DFT results

| Crystal | Symmetry | System | Method | Remark | Result | lab value |
|---|---|---|---|---|---|---|
| Ag1 C1 Ca2 Ir1 | P4/mmm | neutral Ir vacancy defect (VIr), 30-atom cell, from the pure elements | DFT-LDA | - | defect formation energy 3.95 eV | - |
| CaMg2AsP | Cmmm | - | DFT (PBEsol) | - | volume 21.8 A^3/atom | - |
| Mo3 Re1 S9 Te1 W1 | Cm | - | HSEsol | doubtful: it includes the strain energy of another functional's geometry | mixing enthalpy with respect to Cm Mo₄ReS₉Te and Cm W₄ReS₉Te -3.291 meV atom⁻¹ | - |
| Co1 Pt2 | I4₁/amd | (110) surface, 5.4 Å film | PET-OMat-S (machine-learned potential) | - | specific surface energy 2.04 J/m2 | - |
| Ba1 Ga2 Ni1 | Cmcm | (001) surface, 7.1 Å film | HSE06 hybrid DFT | doubtful: it includes the strain energy of another functional's geometry | specific surface energy 0.84 J/m2 | - |
| Ir2 P2 Sr1 | P3₂ | Fe incorporated on the Ir sublattice (FeIr) (site 1 of 2), 1 in 18 | mBJ | - | calculated widest gap in the density of states around EF 0.243 eV; calculated energy separation between the highest filled and lowest empty states 0.243 eV | - |
| rhombohedral lanthanum gallate | - | Nd incorporated on the La sublattice (NdLa), 25% Nd | DD-RSH-CAM | - | calculated energy separation between the highest filled and lowest empty states 6.859 eV; net magnetic moment of the simulation cell (spin only) 3 μB; largest on-site spin moment 2.924 μB | - |
| O1 Sr2 Te1 | Cmcm | (110) surface, 4.1 Å film | DFT (PBEsol) | - | ionization potential 3.85 eV | - |
| AgGa2AsSe2 | I-4m2 | (100) surface, 4.0 Å film | r2SCAN meta-GGA | - | ionization potential 4.54 eV | - |
| Ga1 Pt2 Sb1 Ti2 | I-42d | vanadium incorporated on the Ti sublattice, 1 in 8 | r2SCAN meta-GGA | - | length of lattice vector a 6.082 Å; c 12.14 Å; ⟨dNN⟩ (dopant site, 10-fold coordination) 2.873 Å; relative change in volume per atom -0.203 % | - |
| P1 Sb1 Sr3 | Pmmn | - | r2SCAN meta-GGA | - | volume 34.5 A^3/atom | - |
| ZrTa2N4 | Cmcm | - | DFT (PBEsol) | - | formation energy per atom -1.39 eV/atom | - |
| NaCl-type tin monoselenide | - | Mo incorporated on the Sn sublattice (MoSn), 1 in 16 | r²SCAN+rVV10 | doubtful: the moment doesn't fit the electron count, so bands are partly filled on this k-mesh | net magnetic moment of the simulation cell (spin only) 3.417 μB; largest on-site spin moment 2.575 μB | - |
| PdS | P63/mmc | - | DFT (PBEsol) | - | volume 15.8 A^3/atom | PdS (P42/m): volume 17.07 Å³/atom (diffraction) |
| Al1 Ni1 Th1 | P-62m | (10-10) surface, 18.0 Å film | rVV10 | - | vacuum work function 3.28 eV | - |
| KCN6O2 | P-1 | (010) surface, 12.1 Å film | r2SCAN meta-GGA | - | calculated band gap 3.34 eV | - |
| Al1 As1 Ga1 P1 | P3m1 | (11-20) surface, 5.9 Å film | TASK | - | ionization potential 5.81 eV | - |
| Au2 Ba1 Sn2 | P4/nmm | (100) surface, 7.1 Å film | r2SCAN meta-GGA | - | specific surface energy 0.70 J/m2 | - |
| Cd2 Cs1 K1 Li2 O4 | Cm | - | r2SCAN meta-GGA | doubtful: two programs disagree under PBEsol | hole eff. mass (directional harmonic avg.) 2.216 m_0 | - |
| Se2 Ti3 | I4/mmm | nanosheet, 1 layer | HSE06+D3(BJ) | - | calculated band gap 0.00 eV | - |
| W1 Zn3 Zr4 | P4/mmm | (110) surface, 7.1 Å film | MACE-MPA-0 (machine-learned potential) | - | specific surface energy 1.75 J/m2 | - |
| CdGeAsP | I212121 | - | DFT (PBEsol) | - | 50th-percentile optical transition energy 3.012 eV; mixing enthalpy with respect to I-42d CdGeP₂ and I-42d CdGeAs₂ 5.712 meV atom⁻¹ | - |
| Ga2 La1 Zr2 | I4/mmm | - | DFT (PBEsol) | - | calculated band gap 0.00 eV | - |
| Mg3Au2In | Pmc21 | (110) surface, 4.0 Å film | TM | doubtful: it includes the strain energy of another functional's geometry | specific surface energy 1.05 J/m2 | - |
| Ag1 Au1 K2 Te2 | P-6m2 | - | MACE-MPA-0 (machine-learned potential) | - | bulk modulus 23 GPa | - |
| N1 Zr2 | I4₁/amd | (001) surface, 9.5 Å film | r2SCAN meta-GGA | - | density of electronic states g(E) within roughly 0.2 eV on either side of the Fermi level 0.463 states/eV per atom | - |
| Fe1 Si1 U1 | Pnma | (010) surface, 7.7 Å film | HSE06 hybrid DFT | - | density of electronic states g(E) within roughly 0.2 eV on either side of the Fermi level 0.628 states/eV per atom | - |
| Co2 In1 U2 | P4/mbm | Zr incorporated on the U sublattice (ZrU), 1 in 12 | DFT (PBEsol) | - | density of electronic states g(E) within roughly 0.4 eV on either side of the Fermi level 1.740 states/eV per atom | - |
| Ba5 Ga1 Zn4 | P4/mmm | - | HISS | - | density of electronic states g(E) within roughly 0.2 eV on either side of the Fermi level 0.581 states/eV per atom | - |
| Ag7 Cu2 | C2/m | - | HISS | - | volume 16.5 A^3/atom | - |
| Mg2PbS3 | P-3m1 | (11-20) surface, 9.5 Å film | DFT (PBEsol) | - | electron affinity 3.71 eV | - |
| Ge3 N8 Si2 Sn1 | C2/m | - | HSE06 hybrid DFT | - | calculated widest gap in the density of states around EF 3.034 eV; calculated energy separation between the highest filled and lowest empty states 3.034 eV | - |